| Crystal | Space group | System | Method | Remark | Result | experimental value |
|---|---|---|---|---|---|---|
| Ti6IrPd | Pm-3 | - | SevenNet-l3i5 (machine-learned potential) | - | enthalpy of formation -0.49 eV per atom | - |
| body-centered cubic SF6 | - | at 4 GPa | HSE06+D3 | doubtful: the pseudopotential, basis or grid may have caused an error | atomic volume 11.6 Å³ per atom | SF6 (C2/m) at ambient pressure: volume 12.64 Å³/atom (diffraction) |
| Zr3Pt2NiGe3 | P3m1, trigonal | - | LDA | - | theoretical minimum direct band gap 1.323 eV | - |
| Cd6Cu | R-3, rhombohedral | - | r²SCAN | - | atomic volume 20.6 Å³ per atom | - |